DFT results

Compound, Space group, Case, Theory, Remark, Result, expt.
trigonal As₄Ba₃Cd₂Hg₂, "P3̄m1, #164", -, DFT-PBEsol, without LO-TO splitting, highest Γ-point phonon frequency 162 cm-1, -
trigonal AlGa₂N₂Sb, "P3m1, #156", -, DFT-r2SCAN, -, formation energy per atom -0.48 eV atom⁻¹, -
monoclinic B₄Pd₃Pt₅, "Cm, #8", -, r²SCAN+SOC, -, "near-Fermi-level density of states (DOS, window half-width ≈ 0.4 eV) 0.260 states/eV per atom; Pd₂B–Pt₂B mixing energy (Pnnm endmembers as reference) -25.80 meV/atom", -
Ti3CuAl2, P4/mmm, -, DFT (LDA), -, V/N 14.6 A^3/atom, -
tetragonal AuMgPtSc, "P4mm, #99", -, DFT-r2SCAN, -, formation energy per atom -0.95 eV atom⁻¹, -
orthorhombic Au₃Sn, "Pmmn, #59", -, DFT-r2SCAN, without LO-TO splitting, highest Γ-point phonon frequency 135 cm-1, -
Ba6ZrSe2S6, Fm-3m, -, DFT-PBEsol, -, calculated energy band gap 2.07 eV, -
tetragonal ordered Mg₀.₂Cd₀.₈Te, "I4̄m2, #119", "-3% biaxial strain in the (001) plane, other dimensions held", SCAN, -, calculated energy band gap 1.40 eV, -
orthorhombic BiSb₂Sr₂, "Immm, #71", on the lattice of Ba2BiSb2, MACE-MPA-0 (machine-learned potential), -, minimum optical phonon frequency ω_min at the Γ point (imaginary modes negative) 35.30 cm-1, -
tetragonal ordered Mg₀.₅Cd₀.₅Sc₄Zr, "I4/mmm, #139", -0.8% biaxial strain in the (110) plane, r²SCAN+D3(BJ), -, V/N 23.0 A^3/atom, -
monoclinic ordered Hf₀.₅Zr₀.₅S₁.₅Te₀.₅, "Cm, #8", +0.75% biaxial strain in the (100) plane, r²SCAN+D3(BJ), without LO-TO splitting, highest Γ-point phonon frequency 310 cm-1, -
trigonal SSe₅Sn₃, "P3m1, #156", -, rVV10, -, VRH shear modulus G 17.22 GPa; Hill Young's modulus E_H 44.38 GPa; single-crystal elastic constant C11 94.78 GPa; single-crystal elastic constant C12 29.04 GPa; single-crystal elastic constant C13 20.24 GPa, -
tetragonal HfSc₂Zn, "P4/mmm, #123", -, DFT-r2SCAN, -, electrical resistivity at 300 K 84.7 μΩ cm, -
HfNi4Au, F-43m, -, PET-OMat-S (machine-learned potential), -, VRH shear modulus G 88.95 GPa; Hill Young's modulus E_H 230.9 GPa; single-crystal elastic constant C11 291.3 GPa; single-crystal elastic constant C12 140.2 GPa; single-crystal elastic constant C44 99.21 GPa; ν_VRH 0.298, -
tetragonal Ga₃PdSr, "I4mm, #107", -, AM05, -, formation energy per atom -0.59 eV atom⁻¹, -
triclinic Cl₃Ga, "P1̄, #2", at 3 GPa, rVV10, -, V/N 22.8 A^3/atom, Cl3Ga (C2/m) at ambient pressure: volume = 29.31 Å³/atom (diffraction)
orthorhombic K₂PdS₂, "Immm, #71", -, DFT-r2SCAN, without LO-TO splitting, highest Γ-point phonon frequency 322 cm-1, -
monoclinic NaNiO₂, "P2₁/c, #14", -, BEEF-vdW, -, "near-Fermi-level density of states (DOS, window half-width ≈ 0.4 eV) 0.286 states/eV per atom; spin polarization around the Fermi energy 85.91 %; maximum atom-resolved spin moment 0.739 Bohr magnetons", "NaNiO2 (monoclinic Jahn-Teller distorted layered structure, C2/m): ordered moment = 1 μB (powder, for Ni, neutron diffraction)"
rhombohedral Ag₂CsF₆Rh, "R3̄, #148", -, DFT (LDA), without LO-TO splitting, highest Γ-point phonon frequency 535 cm-1, -
rhombohedral H₂HfTe, "R3m, #160", -, DFT-PBEsol, without LO-TO splitting, highest Γ-point phonon frequency 1306 cm-1, -
TaW5Mo2, I4/mmm, -, PBEsol+DMFT, -, highest long-lived on-site d-electron moment in the paramagnetic (PM) phase 0.000 Bohr magnetons; maximum equal-time d-shell moment 1.718 Bohr magnetons; quasiparticle mass enhancement factor m*/m_b 1.022, -
tetragonal Al₄TaTi₂, "I4/mmm, #139", -, PET-MAD-S 1.6 (machine-learned potential), -, VRH shear modulus G 77.08 GPa; Hill Young's modulus E_H 190.2 GPa; single-crystal elastic constant C11 221.4 GPa; single-crystal elastic constant C12 96.18 GPa; single-crystal elastic constant C13 71.51 GPa; single-crystal elastic constant C33 168.1 GPa, -
tetragonal AgPtTi, "I4mm, #107", -, DFT-HSE06, -, single-crystal elastic constant C13 112.2 GPa; single-crystal elastic constant C33 210.7 GPa; single-crystal elastic constant C44 82.19 GPa; ν_VRH 0.326, -
tetragonal CoIrNbSi₂, "I4̄m2, #119", -, HSE12, "doubtful: the cells may be in different spin or electronic states, so their differences needn't come from the stated change; without LO-TO splitting", highest Γ-point phonon frequency 590 cm-1, -
tetragonal Mo₂Ti₃, "I4/mmm, #139", -, r²SCAN+D3(BJ), -, V/N 15.9 A^3/atom, -
orthorhombic BeC₄Mg, "Cmmm, #65", -, DFT-PBEsol, -, V/N 11.0 A^3/atom, -
half-Heusler MgPtSb, "F4̄3m, #216", -, PBEsol+SOC, -, minimum optical phonon frequency ω_min at the Γ point (imaginary modes negative) 140.3 cm-1, -
rhombohedral ordered Sc₀.₅In₀.₅N, "R3̄m, #166", -, DFT-r2SCAN, -, a 3.265 Å; c-axis lattice parameter 15.69 Å; density 6.457 g/cm^3; average distance from each atom to its closest neighbor 2.278 Å; d_min(N–first shell) 2.262 Å; d_max from N to its first coordination shell 2.328 Å, -
Na2MgHfTe4, P2/m, -, DFT (LDA), -, V/N 27.1 A^3/atom, -
Cs2PbZn2Te4, C2/m, -, MACE-MPA-0+D3(BJ) (machine-learned potential), without LO-TO splitting, highest Γ-point phonon frequency 177 cm-1, -
monoclinic ordered CuGaS₀.₅Te₁.₅, "C2, #5", -, DFT-PBEsol, -, average electron effective mass 0.06 m₀, -
monoclinic Cu₂GaInMgS₅, "Cm, #8", -, r²SCAN+D3(BJ), -, average electron effective mass 0.17 m₀, -